Calculations on CdGa2SnP4 (#121) with Boltzmann equation in r²SCAN+rVV10 yield a coherence fraction κC/(κP + κC) at room temperature from r2SCAN BTE calculations of 0.24 %, a lattice thermal conductivity anisotropy ratio κ_max/κ_min at room temperature (BTE, r2SCAN) of 1.15, a lattice contribution to the thermal conductivity along the least conducting axis at room temperature, calculated by solving the BTE with the r²SCAN functional of 23.84 W/mK, a mean relative phonon linewidth at room temperature (BTE, r2SCAN) of 0.32 % and an average lattice thermal conductivity at room temperature (r2SCAN+rVV10) of 26.2 W/mK.
Calculations on GaAlF6 (C2/m) with Boltzmann equation in r²SCAN yield a coherence fraction κC/(κP + κC) at room temperature from r2SCAN BTE calculations of 10.29 %, a lattice thermal conductivity anisotropy ratio κ_max/κ_min at room temperature (BTE, r2SCAN) of 1.37, a lattice contribution to the thermal conductivity along the least conducting axis at room temperature, calculated by solving the BTE with the r²SCAN functional of 5.28 W/mK, a mean relative phonon linewidth at room temperature (BTE, r2SCAN) of 1.68 % and a directionally averaged lattice contribution to the thermal conductivity at room temperature (DFT, r2SCAN) of 6.3 W/mK.
Calculations on parawollastonite (CaSiO3) (P21/c) with Boltzmann equation in r²SCAN yield a coherence fraction κC/(κP + κC) at room temperature from r2SCAN BTE calculations of 16.95 % and a mean relative phonon linewidth at room temperature (BTE, r2SCAN) of 1.98 %.
Calculations on Be2Ge3O8 (#12) with Boltzmann equation in r²SCAN yield a coherence fraction κC/(κP + κC) at room temperature from r2SCAN BTE calculations of 1.00 %, a r2SCAN anisotropy ratio (max/min) of the lattice thermal conductivity κL at room temperature of 2.5, a lowest directional κL at room temperature (r2SCAN) of 21.38 W/mK, a mean relative phonon linewidth at room temperature (r2SCAN) of 0.8 % and a directionally averaged lattice thermal conductivity κL at room temperature from the r2SCAN phonon BTE of 36.62 W/mK.
Calculations on Co3RhSn3Ge3Te6 (#146) with Boltzmann equation in r²SCAN yield a coherence fraction κC/(κP + κC) at room temperature from r2SCAN BTE calculations of 3.20 %, a lattice thermal conductivity anisotropy ratio κ_max/κ_min at room temperature (BTE, r2SCAN) of 1.08, a lattice contribution to the thermal conductivity along the least conducting axis at room temperature, calculated by solving the BTE with the r²SCAN functional of 4.88 W/mK, a mean relative phonon linewidth at room temperature (BTE, r2SCAN) of 0.58 % and a directionally averaged lattice thermal conductivity κL at room temperature from the r2SCAN phonon BTE of 5.01 W/mK.
With Boltzmann equation in r²SCAN+rVV10, we obtain for 4H-SnS2 (P63mc) a coherence fraction κC/(κP + κC) at room temperature from r2SCAN BTE calculations of 0.87 %, a lattice thermal conductivity anisotropy ratio κ_max/κ_min at room temperature (BTE, r2SCAN) of 8.61, a lattice contribution to the thermal conductivity along the least conducting axis at room temperature, calculated by solving the BTE with the r²SCAN functional of 1.85 W/mK, a mean relative phonon linewidth at room temperature (BTE, r2SCAN) of 1.85 %, a directionally averaged lattice thermal conductivity κL at room temperature from the r2SCAN phonon BTE of 11.22 W/mK and an average lattice thermal conductivity at room temperature for a grain size of 20 nm (r2SCAN+rVV10) of 3.5 W/mK. Experimentally, SnS2 (P-3m1) has a thermal conductivity of 3.45 W/(m K) (nanostructure, 16 nm, in the basal plane, 295 K, microfabricated thermoelectric measurement platform).
Calculations on digallium pentatelluride (#58) with Boltzmann equation in r²SCAN+rVV10 yield a coherence fraction κC/(κP + κC) at room temperature from r2SCAN BTE calculations of 2.87 %, a lattice thermal conductivity anisotropy ratio κ_max/κ_min at room temperature (BTE, r2SCAN) of 3.07, a lattice contribution to the thermal conductivity along the least conducting axis at room temperature, calculated by solving the BTE with the r²SCAN functional of 1.60 W/mK, a mean relative phonon linewidth at room temperature (BTE, r2SCAN) of 1.52 % and a directionally averaged lattice thermal conductivity κL at room temperature from the r2SCAN phonon BTE of 2.88 W/mK.
With Boltzmann equation in r²SCAN, we obtain for In6MoO12 (#148) a coherence fraction κC/(κP + κC) at room temperature from r2SCAN BTE calculations of 34.13 %, a lattice thermal conductivity anisotropy ratio κ_max/κ_min at room temperature (BTE, r2SCAN) of 1.20, a lowest directional κL at room temperature (r2SCAN) of 2.10 W/mK, a mean relative phonon linewidth at room temperature (BTE, r2SCAN) of 5.93 % and a directionally averaged lattice thermal conductivity κL at room temperature from the r2SCAN phonon BTE of 2.21 W/mK.
With Boltzmann equation in r²SCAN, we obtain for CePd6O8 (#71) a coherence fraction κC/(κP + κC) at room temperature from r2SCAN BTE calculations of 1.20 %, a lattice thermal conductivity anisotropy ratio κ_max/κ_min at room temperature (BTE, r2SCAN) of 1.80, a lattice contribution to the thermal conductivity along the least conducting axis at room temperature, calculated by solving the BTE with the r²SCAN functional of 13.72 W/mK, a mean relative phonon linewidth at room temperature (BTE, r2SCAN) of 0.63 % and a directionally averaged lattice contribution to the thermal conductivity at room temperature (DFT, r2SCAN) of 19.3 W/mK.
Calculations on CaFe2O4-type strontium yttrate with Boltzmann equation in r²SCAN yield a coherence fraction κC/(κP + κC) at room temperature from r2SCAN BTE calculations of 10.63 %, a lattice thermal conductivity anisotropy ratio κ_max/κ_min at room temperature (BTE, r2SCAN) of 2.45, a lattice contribution to the thermal conductivity along the least conducting axis at room temperature, calculated by solving the BTE with the r²SCAN functional of 2.93 W/mK, a mean relative phonon linewidth at room temperature (r2SCAN) of 2.4 % and a directionally averaged lattice contribution to the thermal conductivity at room temperature (DFT, r2SCAN) of 4.41 W/mK. Measurements on SrY2O4 (Pnma) find a thermal conductivity of 7.6 W/(m K) (polycrystal, 99% dense, 300 K, laser flash with DSC heat capacity).
With Boltzmann equation in r²SCAN+rVV10, we obtain for CuGa3As2Te2 (#115) a coherence fraction κC/(κP + κC) at room temperature from r2SCAN BTE calculations of 0.48 %, a lattice thermal conductivity anisotropy ratio κ_max/κ_min at room temperature (BTE, r2SCAN) of 1.58, a lattice contribution to the thermal conductivity along the least conducting axis at room temperature, calculated by solving the BTE with the r²SCAN functional of 9.88 W/mK, a mean relative phonon linewidth at room temperature (BTE, r2SCAN) of 0.69 % and an average lattice thermal conductivity at room temperature (r2SCAN+rVV10) of 13.7 W/mK.
Calculations on KNaS (#62) with Boltzmann equation in r²SCAN yield a coherence fraction κC/(κP + κC) at room temperature from r2SCAN BTE calculations of 12.00 %, a lattice thermal conductivity anisotropy ratio κ_max/κ_min at room temperature (BTE, r2SCAN) of 1.27, a lattice contribution to the thermal conductivity along the least conducting axis at room temperature, calculated by solving the BTE with the r²SCAN functional of 1.86 W/mK, a mean relative phonon linewidth at room temperature (BTE, r2SCAN) of 3.10 % and a directionally averaged lattice contribution to the thermal conductivity at room temperature (DFT, r2SCAN) of 2.04 W/mK.
Calculations on CsInWO4BrCl (#2) with Boltzmann equation in r²SCAN yield a coherence fraction κC/(κP + κC) at room temperature from r2SCAN BTE calculations of 37.93 %, a lattice thermal conductivity anisotropy ratio κ_max/κ_min at room temperature (BTE, r2SCAN) of 2.01, a lattice contribution to the thermal conductivity along the least conducting axis at room temperature, calculated by solving the BTE with the r²SCAN functional of 0.35 W/mK, a mean relative phonon linewidth at room temperature (BTE, r2SCAN) of 5.95 % and a directionally averaged lattice contribution to the thermal conductivity at room temperature (DFT, r2SCAN) of 0.52 W/mK.
With Boltzmann equation in r²SCAN+rVV10, we obtain for β-indium(II) selenide (#194) a coherence fraction κC/(κP + κC) at room temperature from r2SCAN BTE calculations of 0.00 %, a lattice thermal conductivity anisotropy ratio κ_max/κ_min at room temperature (BTE, r2SCAN) of 7.19, a lattice contribution to the thermal conductivity along the least conducting axis at room temperature, calculated by solving the BTE with the r²SCAN functional of 1.68 W/mK, a mean relative phonon linewidth at room temperature (BTE, r2SCAN) of 0.90 %, a directionally averaged lattice thermal conductivity κL at room temperature from the r2SCAN phonon BTE of 8.63 W/mK and an average lattice thermal conductivity at room temperature for a grain size of 20 nm (r2SCAN+rVV10) of 2.02 W/mK. Experimentally, InSe (γ, R3m) has a thermal conductivity of 1.74 W/(m K) (along c).
With Boltzmann equation in r²SCAN, we obtain for sodium orthostannate (#2) a coherence fraction κC/(κP + κC) at room temperature from r2SCAN BTE calculations of 14.00 %, a lattice thermal conductivity anisotropy ratio κ_max/κ_min at room temperature (BTE, r2SCAN) of 1.16, a lattice contribution to the thermal conductivity along the least conducting axis at room temperature, calculated by solving the BTE with the r²SCAN functional of 2.96 W/mK, a mean relative phonon linewidth at room temperature (BTE, r2SCAN) of 2.80 % and a directionally averaged lattice contribution to the thermal conductivity at room temperature (DFT, r2SCAN) of 3.16 W/mK.
Calculations on delafossite YCuO2 (#166) with Boltzmann equation in r²SCAN yield a coherence fraction κC/(κP + κC) at room temperature from r2SCAN BTE calculations of 0.00 %, a lattice thermal conductivity anisotropy ratio κ_max/κ_min at room temperature (BTE, r2SCAN) of 1.38, a lattice contribution to the thermal conductivity along the least conducting axis at room temperature, calculated by solving the BTE with the r²SCAN functional of 18.04 W/mK, a mean relative phonon linewidth at room temperature (r2SCAN) of 1.8 % and a directionally averaged lattice thermal conductivity κL at room temperature from the r2SCAN phonon BTE of 20.30 W/mK.
Calculations on BeGeP2 (#33) with Boltzmann equation in r²SCAN yield a coherence fraction κC/(κP + κC) at room temperature from r2SCAN BTE calculations of 0.23 %, a lattice thermal conductivity anisotropy ratio κ_max/κ_min at room temperature (BTE, r2SCAN) of 1.01, a lattice contribution to the thermal conductivity along the least conducting axis at room temperature, calculated by solving the BTE with the r²SCAN functional of 52.95 W/mK, a mean relative phonon linewidth at room temperature (BTE, r2SCAN) of 0.23 % and a directionally averaged lattice contribution to the thermal conductivity at room temperature (DFT, r2SCAN) of 53.2 W/mK.
With Boltzmann equation in r²SCAN, we obtain for Mg5ZnSb4 (#6) a coherence fraction κC/(κP + κC) at room temperature from r2SCAN BTE calculations of 24.85 %, a lattice thermal conductivity anisotropy ratio κ_max/κ_min at room temperature (BTE, r2SCAN) of 1.65, a lattice contribution to the thermal conductivity along the least conducting axis at room temperature, calculated by solving the BTE with the r²SCAN functional of 0.75 W/mK, a mean relative phonon linewidth at room temperature (BTE, r2SCAN) of 7.09 % and a directionally averaged lattice thermal conductivity κL at room temperature from the r2SCAN phonon BTE of 0.95 W/mK.
Calculations on TaPtAl (#63) with Boltzmann equation in r²SCAN yield a coherence fraction κC/(κP + κC) at room temperature from r2SCAN BTE calculations of 1.13 % and a mean relative phonon linewidth at room temperature (BTE, r2SCAN) of 0.94 %.
With Boltzmann equation in r²SCAN, we obtain for SrZn2F6 (#162) a coherence fraction κC/(κP + κC) at room temperature from r2SCAN BTE calculations of 12.00 %, a lattice thermal conductivity anisotropy ratio κ_max/κ_min at room temperature (BTE, r2SCAN) of 1.30, a lattice contribution to the thermal conductivity along the least conducting axis at room temperature, calculated by solving the BTE with the r²SCAN functional of 2.78 W/mK, a mean relative phonon linewidth at room temperature (BTE, r2SCAN) of 4.30 % and a directionally averaged lattice contribution to the thermal conductivity at room temperature (DFT, r2SCAN) of 3.3 W/mK.
With Boltzmann equation in r²SCAN, we obtain for KNiF5 (#4) a coherence fraction κC/(κP + κC) at room temperature from r2SCAN BTE calculations of 19.00 %, a lattice thermal conductivity anisotropy ratio κ_max/κ_min at room temperature (BTE, r2SCAN) of 1.94, a lattice contribution to the thermal conductivity along the least conducting axis at room temperature, calculated by solving the BTE with the r²SCAN functional of 0.72 W/mK, a mean relative phonon linewidth at room temperature (BTE, r2SCAN) of 3.80 % and a directionally averaged lattice contribution to the thermal conductivity at room temperature (DFT, r2SCAN) of 1.04 W/mK.
Calculations on LuGaO3 (R-3) with Boltzmann equation in r²SCAN yield a coherence fraction κC/(κP + κC) at room temperature from r2SCAN BTE calculations of 5.80 %, a lattice thermal conductivity anisotropy ratio κ_max/κ_min at room temperature (BTE, r2SCAN) of 1.08, a lattice contribution to the thermal conductivity along the least conducting axis at room temperature, calculated by solving the BTE with the r²SCAN functional of 6.74 W/mK, a mean relative phonon linewidth at room temperature (BTE, r2SCAN) of 2.72 % and a directionally averaged lattice contribution to the thermal conductivity at room temperature (DFT, r2SCAN) of 6.9 W/mK.
Calculations on Ag2Ga2TeS3 (#5) with Boltzmann equation in r²SCAN yield a coherence fraction κC/(κP + κC) at room temperature from r2SCAN BTE calculations of 18.85 %, a lattice thermal conductivity anisotropy ratio κ_max/κ_min at room temperature (BTE, r2SCAN) of 1.26, a lattice contribution to the thermal conductivity along the least conducting axis at room temperature, calculated by solving the BTE with the r²SCAN functional of 0.57 W/mK, a mean relative phonon linewidth at room temperature (BTE, r2SCAN) of 4.38 % and a directionally averaged lattice thermal conductivity κL at room temperature from the r2SCAN phonon BTE of 0.64 W/mK.
With Boltzmann equation in r²SCAN+rVV10, we obtain for Ge2Te3 (P-31m) a coherence fraction κC/(κP + κC) at room temperature from r2SCAN BTE calculations of 6.00 % and a mean relative phonon linewidth at room temperature (BTE, r2SCAN) of 2.70 %.
Calculations on CaMg2Bi2 (#164) with Boltzmann equation in r²SCAN+rVV10 yield a coherence fraction κC/(κP + κC) at room temperature from r2SCAN BTE calculations of 1.00 %, a lattice thermal conductivity anisotropy ratio κ_max/κ_min at room temperature (BTE, r2SCAN) of 1.01, a lattice contribution to the thermal conductivity along the least conducting axis at room temperature, calculated by solving the BTE with the r²SCAN functional of 5.06 W/mK, a mean relative phonon linewidth at room temperature (BTE, r2SCAN) of 1.40 % and an average lattice thermal conductivity at room temperature (r2SCAN+rVV10) of 5.08 W/mK. As measured, it has a thermal conductivity of 2.9 W/(m K) (polycrystal, 302 K, less the electrons' part).
With Boltzmann equation in r²SCAN+rVV10, we obtain for WBSe3 (P-3m1) a coherence fraction κC/(κP + κC) at room temperature from r2SCAN BTE calculations of 0.24 %, a lattice thermal conductivity anisotropy ratio κ_max/κ_min at room temperature (BTE, r2SCAN) of 98.20, a lattice contribution to the thermal conductivity along the least conducting axis at room temperature, calculated by solving the BTE with the r²SCAN functional of 0.76 W/mK, a mean relative phonon linewidth at room temperature (BTE, r2SCAN) of 0.20 % and an average lattice thermal conductivity at room temperature (r2SCAN+rVV10) of 49.8 W/mK.
With Boltzmann equation in r²SCAN, we obtain for MgHgSi2As4 (#82) a coherence fraction κC/(κP + κC) at room temperature from r2SCAN BTE calculations of 2.51 %, a lattice thermal conductivity anisotropy ratio κ_max/κ_min at room temperature (BTE, r2SCAN) of 1.14, a lattice contribution to the thermal conductivity along the least conducting axis at room temperature, calculated by solving the BTE with the r²SCAN functional of 3.24 W/mK, a mean relative phonon linewidth at room temperature (BTE, r2SCAN) of 1.38 % and a directionally averaged lattice contribution to the thermal conductivity at room temperature (DFT, r2SCAN) of 3.5 W/mK.
With Boltzmann equation in r²SCAN, we obtain for BaZn2O3 (#71) a coherence fraction κC/(κP + κC) at room temperature from r2SCAN BTE calculations of 9.83 %, a r2SCAN anisotropy ratio (max/min) of the lattice thermal conductivity κL at room temperature of 1.1, a lowest directional κL at room temperature (r2SCAN) of 3.94 W/mK, a mean relative phonon linewidth at room temperature (r2SCAN) of 4.8 % and a directionally averaged lattice thermal conductivity κL at room temperature from the r2SCAN phonon BTE of 4.09 W/mK.
Calculations on Zn2Sn2SbAs3 (#5) with Boltzmann equation in r²SCAN+rVV10 yield a coherence fraction κC/(κP + κC) at room temperature from r2SCAN BTE calculations of 0.82 %, a lattice thermal conductivity anisotropy ratio κ_max/κ_min at room temperature (BTE, r2SCAN) of 1.08, a lattice contribution to the thermal conductivity along the least conducting axis at room temperature, calculated by solving the BTE with the r²SCAN functional of 12.46 W/mK, a mean relative phonon linewidth at room temperature (BTE, r2SCAN) of 1.04 % and an average lattice thermal conductivity at room temperature (r2SCAN+rVV10) of 13.0 W/mK.
Calculations on Ag2Ga2Te3Se (C2) with Boltzmann equation in r²SCAN+rVV10 yield a coherence fraction κC/(κP + κC) at room temperature from r2SCAN BTE calculations of 8.81 %, a lattice thermal conductivity anisotropy ratio κ_max/κ_min at room temperature (BTE, r2SCAN) of 1.15, a lattice contribution to the thermal conductivity along the least conducting axis at room temperature, calculated by solving the BTE with the r²SCAN functional of 0.96 W/mK, a mean relative phonon linewidth at room temperature (BTE, r2SCAN) of 4.05 % and a directionally averaged lattice thermal conductivity κL at room temperature from the r2SCAN phonon BTE of 1.05 W/mK.
Calculations on MgSc2O4 (#227) with Boltzmann equation in r²SCAN yield a coherence fraction κC/(κP + κC) at room temperature from r2SCAN BTE calculations of 3.08 %, a lattice thermal conductivity anisotropy ratio κ_max/κ_min at room temperature (BTE, r2SCAN) of 1.00, a lattice contribution to the thermal conductivity along the least conducting axis at room temperature, calculated by solving the BTE with the r²SCAN functional of 23.13 W/mK, a mean relative phonon linewidth at room temperature (BTE, r2SCAN) of 1.13 % and a directionally averaged lattice thermal conductivity κL at room temperature from the r2SCAN phonon BTE of 23.13 W/mK.
With Boltzmann equation in r²SCAN, we obtain for Cu2InAlSe4 (#82) a coherence fraction κC/(κP + κC) at room temperature from r2SCAN BTE calculations of 2.14 %, a lattice thermal conductivity anisotropy ratio κ_max/κ_min at room temperature (BTE, r2SCAN) of 1.04, a lattice contribution to the thermal conductivity along the least conducting axis at room temperature, calculated by solving the BTE with the r²SCAN functional of 5.07 W/mK, a mean relative phonon linewidth at room temperature (BTE, r2SCAN) of 2.41 % and a directionally averaged lattice contribution to the thermal conductivity at room temperature (DFT, r2SCAN) of 5.1 W/mK.